Computed values

Formula & Space group & System & Functional & Remark & Result & measured \\
\hline
Cs2LiSbCl6 & P4/mmm & - & HSE06@PBE & - & theoretical energy band gap 1.63 eV & - \\
PbGeCSi & R3m & (11-20) surface plane, 3.9 Å slab & PBE & - & ionization energy 4.73 eV & - \\
YCl & R-3m & sheet, 1 layer & r2SCAN+rVV10 & - & work function 4.68 eV & - \\
MoAlB MAB phase & Cmcm & Al_B⁰ defect, periodic cell with 30 atoms & PBE & - & average DOS within approximately ±0.4 eV of the Fermi level 0.221 states/eV per atom & - \\
ilmenite-type zinc metatitanate & - & (0001) surface plane, 18.4 Å slab & PBEsol & - & ionization energy 6.45 eV & - \\
SrCaH4 & - & (010) film, about 14 Å thick (on the ordered crystal's own axes), with Cl for the outermost H & PBEsol & - & ionization energy 5.43 eV & - \\
VTaC₂ & R-3m & (10-10) surface plane, 3.5 Å slab & MACE-MPA-0 (machine-learned potential) & - & specific surface energy 2.58 J/m2 & - \\
L11 NiCu & R-3m & Hᵢ⁰ defect, periodic cell with 32 atoms & r2SCAN & doubtful & spin polarisation of the electronic states near the Fermi level -36.41 % & - \\
cubic potassium silicofluoride & Fm-3m & (110) surface plane, 11.4 Å slab & r2SCAN & - & specific surface energy 0.23 J/m2 & - \\
PbGePBr & Pmn21 & - & LDA & doubtful: it includes the strain energy of another functional's geometry & formation energy -0.42 eV atom⁻¹ & - \\
Ir3Ge7-type trimolybdenum heptaantimonide & - & Cd_Sb defect (7-fold site), 7.14% Cd doping & PBE & doubtful: the average over energy may be far from the value at the Fermi level itself, and can even change the other way & average DOS within approximately ±0.4 eV of the Fermi level 0.648 states/eV per atom & - \\
LiGaS2 & Pmn21 & - & PBEsol & - & mean atomic volume 20.3 Å^3/atom & LiGaS2 (Pna21): volume = 20.01 Å³/atom (diffraction) \\
aluminum orthophosphate & I-4 & - & PBEsol & - & unit cell dimension a 5.052 Å; c 7.418 Å & - \\
MnFe6 & C2/m & - & SevenNet-0 (machine-learned potential) & - & formation energy 0.00 eV atom⁻¹ & - \\
hafnium zirconate & I-4m2 & (100) surface plane, 4.0 Å slab & HSE06@PBE & - & theoretical energy band gap 5.95 eV & - \\
MgZnSSe & I2₁2₁2₁ & - & PBEsol & - & mean separation ⟨d⟩ between magnesium and its 4 closest neighbors 2.503 Å & - \\